Computed values

With PBE, we obtain for monoclinic GeSiO4 (P2_1/c, #14) a theoretical band gap of 2.7 eV. Calculations on monoclinic HfZrS4 (C2/m, #12) with HSE06@PBE yield a theoretical band gap of 1.6 eV. With PBEsol, we obtain for a rhombohedral SnGeSeTe(11-20) slab (R3m, #160) (slab thickness = 4.2 Å) a theoretical band gap of 0.8 eV. Calculations on a trigonal GeSiCSn(11-20) slab (P3m1, #156) (slab thickness = 7.5 Å) with PBE yield a theoretical band gap of 0.2 eV. Calculations on monoclinic yttrium niobate (P2/c, #13) with HSE06@PBE yield a theoretical band gap of 5.4 eV. In the lab, YNbO4 (monoclinic fergusonite, C2/c) shows a band gap of 4.56 eV (powder, 300 K, diffuse reflectance). Calculations on a NaCl-type strontium oxide(001) slab (slab thickness = 10.4 Å) with HSE06@PBE yield a theoretical band gap of 3.8 eV. Experimentally, bulk SrO (Fm-3m) has a band gap of 5.7 eV. With HSE06, we obtain for the (11-20) surface of GeSi2 (P3m1) (7.8 Å film, hydrogen-capped) a theoretical band gap of 1.8 eV. With HSEsol, we obtain for rhombohedral MgZn4S5 (R3m, #160) a theoretical band gap of 3.4 eV. With r2SCAN, we obtain for an orthorhombic SiGe(100) slab (Iba2, #45) (H-terminated 10.2 Å slab) a theoretical band gap of 0.3 eV. Experimentally, Si0.5Ge0.5 (alloy, amorphous) has an optical gap of 1.45 eV (film, hydrogenated a-Si,Ge:H, about 50 at.% Ge, glow discharge, Tauc plot). With RPBE, we obtain for the (110) surface of zinc-blende InSb (F-43m) (6.8 Å film) a theoretical band gap of 0.2 eV. When bulk InSb (cubic, F-43m) is measured, the band gap is 0.18 eV (300 K). With r2SCAN, we obtain for a monoclinic Cu3Al2(001) slab (C2/m, #12) (slab thickness = 5.2 Å) a theoretical band gap of 0.0 eV. In experiments on bulk Cu3Al2 (δ), the band gap is 0 eV (metallic, no gap). Calculations on W2SSe3 (Pmn21) with HSE06@PBE yield a theoretical band gap of 1.4 eV. Calculations on the (001) surface of γ-SnF2 (P41212) (6.2 Å film) with PBE yield a theoretical band gap of 2.9 eV. Calculations on a two-dimensional (2D) nanosheet of rhombohedral SnBiSbTe4 (R3m, #160) (2-layer-thick film) with HSE06 yield a theoretical band gap of 0.7 eV. Calculations on a two-dimensional (2D) nanosheet of monoclinic Hf2ZrNb2S10 (Cm, #8) (2-layer-thick film) with PBE+D3(BJ) yield a theoretical band gap of 0.0 eV. With LDA, we obtain for a tetragonal CeFe2Si2(101) slab (I4/mmm, #139) (slab thickness = 7.3 Å) (remark: doubtful) a theoretical band gap of 0.0 eV. Calculations on an orthorhombic barium disulfide(100) slab (Cmmm, #65) (slab thickness = 10.8 Å) with PBEsol+D3 yield a theoretical band gap of 0.0 eV. In the lab, BaS2 (C2/c) shows an optical gap of 2.7 eV (give or take 0.1, taken as an indirect gap, at room temperature, from a Tauc plot of transmittance, on a polycrystalline film). With LDA, we obtain for a CrB-type nickel monoboride(001) slab (slab thickness = 8.9 Å) a theoretical band gap of 0.0 eV. In experiments on bulk NiB (Cmcm), the band gap is 0 eV (metallic, no gap). With HSE06, we obtain for a rock salt gallium nitride(001) slab (slab thickness = 6.4 Å) a theoretical band gap of 0.6 eV. When bulk GaN (P63mc) is measured, the band gap is 3.34 eV. With HSE06, we obtain for monoclinic SnGeO4 (P2_1/c, #14) a theoretical band gap of 2.6 eV. With PBE+D3, we obtain for GaSe (P-6m2) a theoretical band gap of 0.7 eV. As measured, GaSe (P-6m2) has a band gap of 1.99 eV (micro-photoluminescence peak at room temperature). Calculations on orthorhombic HfNb2TiO8 (Pmmm, #47) with HSE06 yield a theoretical band gap of 0.0 eV. Calculations on a sheet of alpha-SnSe (Pnma) (1 layer) with HSE06@PBE (remark: doubtful: differences from other cells or methods may come from unequal k-meshes, smearings or other settings) yield a theoretical band gap of 1.3 eV. Experiment gives SnSe (alpha phase, Pnma) a band gap of 1.4 eV (few layers, film, 6 layers, 4.2 K, scanning tunneling spectroscopy). Calculations on a monoclinic Li4NiPdAs4(100) slab (C2/m, #12) (slab thickness = 6.3 Å) with r2SCAN yield a theoretical band gap of 0.0 eV. With GW (G0W0 from PBE), we obtain for rhombohedral Rb2Sn2O3 (R-3m, #166) a theoretical band gap of 2.0 eV. Calculations on rhombohedral CdSnS2 (R3m, #160) with LDA+SOC yield a theoretical band gap of 0.7 eV. With MS2, we obtain for tetragonal Pb2SSe (P4/mmm, #123) a theoretical band gap of 0.4 eV. When PbS0.5Se0.5 (alloy, Fm-3m) is measured, the band gap is 0.33 eV (300 K). Calculations on HgAl2Se4 (C2) with HSE06@PBE yield a theoretical band gap of 2.4 eV. With PBE, we obtain for orthorhombic GaIn3Sb4 (Pmm2, #25) a theoretical band gap of 0.0 eV. Calculations on sulvanite-type copper tantalum selenide (P-43m, #215) with r2SCAN+rVV10 yield a theoretical band gap of 1.8 eV. Experimentally, Cu3TaSe4 (P-43m) has a band gap of 2.35 eV. With HSE06, we obtain for an anatase titanium dioxide(110) slab (slab thickness = 6.6 Å) a theoretical band gap of 3.7 eV. When bulk TiO2 (anatase, I41/amd) is measured, the band gap is 3.2 eV (bulk value). With LDA, we obtain for a R-manganese dioxide(100) slab (slab thickness = 9.0 Å) (remark: not the ground state) a theoretical band gap of 0.0 eV. When bulk MnO2 (β) is measured, the band gap is 0.26 eV (thermal gap from intrinsic conduction, intrinsic conductivity vs temperature).